First-principles data

Compound & Symmetry & System & experiment & Method & Remark & Result \\
\hline
tetragonal ordered InP0.5Sb0.5 & I-42d & - & - & PET-OMat-S (machine-learned potential) & - & bulk modulus 46 GPa \\
Ba2ScAsS3O3 & Fmm2 & - & - & SCAN & doubtful: it includes the strain energy of another functional's geometry & E_f -2.00 eV atom⁻¹ \\
hexagonal Ti2AgNiAl2 & P-6m2 & - & - & PBEsol & - & bulk modulus 134 GPa \\
tetragonal Cu2GaAlSe4 & I-4 & at the lattice parameters of Cu2GaAlS4 & - & PBEsol+U & - & calculated lowest direct band-gap energy E_dir 1.692 eV \\
rhombohedral V3FeO6 & R3 & - & - & r2SCAN & - & magnetic moment per atom 0.93 μ_B/atom \\
tetragonal Ti2VSn & P4/mmm & - & - & PBEsol & - & room-temperature resistivity 47.8 μΩ·cm \\
B3 AgBr & - & - & AgBr (Fm-3m): volume = 24.04 Å³/atom (diffraction) & LDA & - & cell volume per atom 28.0 Å^3/atom \\
tetragonal Pd2AuCu3 & P4/mmm & - & - & BEEF-vdW & - & cell volume per atom 14.5 Å^3/atom \\
POF & Pna21 & - & - & evGW0@PBEsol & - & calculated lowest direct band-gap energy E_dir 6.480 eV \\
LaPdGeP & P4/nmm & - & - & MACE-MPA-0 (machine-learned potential) & - & E_f -0.99 eV atom⁻¹ \\
delafossite CuAlO2 & R-3m & - & - & HSE06+BSE & - & excitation energy of the lowest-lying bright excitonic state 3.570 eV; refractive index n at 589 nm with electron-hole interaction 2.470 \\
Cd8S3Se5 & R3m & - & - & r2SCAN & - & E_f -0.78 eV atom⁻¹ \\